Task: estimate the GGA-PBE result for strontium disilicide (I4/mmm) (remark: without LO-TO splitting).
Answer: highest phonon wavenumber at q = 0 (without LO–TO splitting) 477 cm^-1

Q: What does rVV10 give for ordered GeS0.25Se0.75 (Pm) (uniaxially strained by +3.6% along [100]) (remark: without LO-TO splitting)?
A: The highest phonon wavenumber at q = 0 (without LO–TO splitting) is 274 cm^-1.

Task: estimate the GGA-PBE result for ordered K0.5Na0.5Cl (P-3m1) (remark: without LO-TO splitting).
Answer: highest phonon wavenumber at q = 0 (without LO–TO splitting) 197 cm^-1

Task: estimate the r²SCAN result for CsCl-type MgPd (uniaxially strained by +2% along [001]) (remark: without LO-TO splitting).
Answer: highest phonon wavenumber at q = 0 (without LO–TO splitting) 251 cm^-1

Task: estimate the GGA-PBEsol result for Au2Pb (Fd-3m) ((001)-plane biaxial strain: +2%) (remark: without LO-TO splitting).
Answer: highest phonon wavenumber at q = 0 (without LO–TO splitting) 180 cm^-1

Q: What does GGA-PBE give for LaAlSi (I41md) ((001)-plane biaxial strain: +2%) (remark: without LO-TO splitting)?
A: The highest phonon wavenumber at q = 0 (without LO–TO splitting) is 415 cm^-1.
In the lab, unstrained LaAlSi (body-centered tetragonal, LaPtGe-type, I41md) shows a highest zone-centre phonon of 422 cm⁻¹ (single crystal, 300 K, polarized Raman spectroscopy).

Task: estimate the GGA-PBE result for LaBiGa2O6 (P4/mmm) (remark: without LO-TO splitting).
Answer: highest phonon wavenumber at q = 0 (without LO–TO splitting) 660 cm^-1

Q: What does GGA-PBEsol give for InAlP2 (P3m1) (+2% biaxial strain in the (11-20) plane, other dimensions held) (remark: without LO-TO splitting)?
A: The highest phonon wavenumber at q = 0 (without LO–TO splitting) is 386 cm^-1.

Q: What does PET-MAD-S 1.6 (machine-learned potential) give for CuZnS2 (P3m1) ((0001)-plane biaxial strain: +3%) (remark: without LO-TO splitting)?
A: The highest phonon wavenumber at q = 0 (without LO–TO splitting) is 314 cm^-1.

Task: estimate the PET-OMat-S+D3(BJ) (machine-learned potential) result for NaNdS2 (R-3m) (biaxially strained by +1% in the (0001) plane, cell otherwise fixed) (remark: without LO-TO splitting).
Answer: highest phonon wavenumber at q = 0 (without LO–TO splitting) 257 cm^-1

Task: estimate the GGA-PBEsol result for Ga (Cmce) (-0.8% uniaxial strain along [010]) (remark: without LO-TO splitting).
Answer: highest phonon wavenumber at q = 0 (without LO–TO splitting) 240 cm^-1
Measurements on unstrained Ga (Cmce) find a highest zone-centre phonon of 246 cm⁻¹ (Raman scattering).

Q: What does Stillinger-Weber (force field) give for ordered HgS0.5Te0.5 (R3m) (remark: without LO-TO splitting)?
A: The highest phonon wavenumber at q = 0 (without LO–TO splitting) is 329 cm^-1.

Task: estimate the GFN1-xTB (tight binding) result for ordered Si0.5Ge0.5 (Pmma) ((100)-plane biaxial strain: -2%) (remark: without LO-TO splitting).
Answer: highest phonon wavenumber at q = 0 (without LO–TO splitting) 445 cm^-1
As measured, Si0.5Ge0.5 (diamond-type random alloy, Fd-3m) has a highest zone-centre phonon of 490 cm⁻¹ (film, 300 K, Raman scattering).

Q: What does SevenNet-l3i5 (machine-learned potential) give for InGa3Al2N6 (Pm) (remark: without LO-TO splitting)?
A: The highest phonon wavenumber at q = 0 (without LO–TO splitting) is 719 cm^-1.

Q: What does PBE+D4 give for boron nitride (F-43m) (uniaxial strain ∥ [111]: +3%, transverse dimensions constant) (remark: without LO-TO splitting)?
A: The highest phonon wavenumber at q = 0 (without LO–TO splitting) is 1039 cm^-1.
As measured, unstrained BN (zinc blende, F-43m) has a highest zone-centre phonon of 1055 cm⁻¹ (UV Raman).

Q: What does GGA-PBE give for B2 NiTi (remark: without LO-TO splitting)?
A: The highest phonon wavenumber at q = 0 (without LO–TO splitting) is 204 cm^-1.

Task: estimate the LDA result for copper chromium disulfide (R3m) ((0001)-plane biaxial strain: +3%) (remark: without LO-TO splitting).
Answer: highest phonon wavenumber at q = 0 (without LO–TO splitting) 410 cm^-1

Task: estimate the PBE+D3(BJ) result for Bi2Te2ClI (P3m1) (remark: without LO-TO splitting).
Answer: highest phonon wavenumber at q = 0 (without LO–TO splitting) 176 cm^-1

Task: estimate the GGA-PBEsol result for alpha-germanium telluride (at p = 3 GPa) (remark: without LO-TO splitting).
Answer: highest phonon wavenumber at q = 0 (without LO–TO splitting) 112 cm^-1
When GeTe (rhombohedral, R3m) at ambient pressure is measured, the highest zone-centre phonon is 123 cm⁻¹ (A1 mode, Raman).

Q: What does PW91 give for calcium chloride (Fm-3m) ([110], [001] shear strain component = +3.38%) (remark: without LO-TO splitting)?
A: The highest phonon wavenumber at q = 0 (without LO–TO splitting) is 188 cm^-1.

Q: What does MACE-MPA-0 (machine-learned potential) give for HfNiPb5 (P4/mmm) (remark: without LO-TO splitting)?
A: The highest phonon wavenumber at q = 0 (without LO–TO splitting) is 105 cm^-1.

Q: What does r²SCAN give for YLuAl2O6 (I-42m) (remark: without LO-TO splitting)?
A: The highest phonon wavenumber at q = 0 (without LO–TO splitting) is 811 cm^-1.

Q: What does PBE+D3(BJ) give for ordered SnSe1.25S0.75 (Cm) (uniaxial strain ∥ [001]: +4.5%, transverse dimensions constant) (remark: without LO-TO splitting)?
A: The highest phonon wavenumber at q = 0 (without LO–TO splitting) is 297 cm^-1.

Task: estimate the GGA-PBE result for gallium nitride (remark: without LO-TO splitting).
Answer: highest phonon wavenumber at q = 0 (without LO–TO splitting) 653 cm^-1
When it is measured, the highest zone-centre phonon is 692 cm⁻¹ (300 K, inelastic x-ray scattering).

Task: estimate the GGA-PBEsol result for a sheet of HfSeTe (remark: without LO-TO splitting).
Answer: highest phonon wavenumber at q = 0 (without LO–TO splitting) 211 cm^-1

Task: estimate the PET-OMAD-S (machine-learned potential) result for NbW3CN3 (Cm) (remark: without LO-TO splitting).
Answer: highest phonon wavenumber at q = 0 (without LO–TO splitting) 739 cm^-1

Q: What does GGA-PBE give for MgZnO2 (P3m1) (+2.4% biaxial strain in the (0001) plane) (remark: without LO-TO splitting)?
A: The highest phonon wavenumber at q = 0 (without LO–TO splitting) is 496 cm^-1.

Q: What does revPBE give for hcp nickel ((0001)-plane biaxial strain: +1.5%) (remark: without LO-TO splitting)?
A: The highest phonon wavenumber at q = 0 (without LO–TO splitting) is 289 cm^-1.

Q: What does PET-OMAD-S (machine-learned potential) give for NbMoRu2 (P4/mmm) (biaxially strained by +1.5% in the (100) plane, cell otherwise fixed) (remark: without LO-TO splitting)?
A: The highest phonon wavenumber at q = 0 (without LO–TO splitting) is 197 cm^-1.

Q: What does rigid-ion Morse (force field) give for Zr2SnTiO8 (I-42m) (remark: without LO-TO splitting)?
A: The highest phonon wavenumber at q = 0 (without LO–TO splitting) is 862 cm^-1.

Q: What does PET-OMat-S (machine-learned potential) give for purple plague (AuAl2) (Fm-3m) (+1.6% uniaxial strain along [001]) (remark: without LO-TO splitting)?
A: The highest phonon wavenumber at q = 0 (without LO–TO splitting) is 239 cm^-1.

Q: What does GGA-PBE give for 2H-indium arsenide (remark: without LO-TO splitting)?
A: The highest phonon wavenumber at q = 0 (without LO–TO splitting) is 203 cm^-1.
In experiments on InAs (P63mc), the highest zone-centre phonon is 217.2 cm⁻¹ (nanostructure, 78 K, Raman scattering).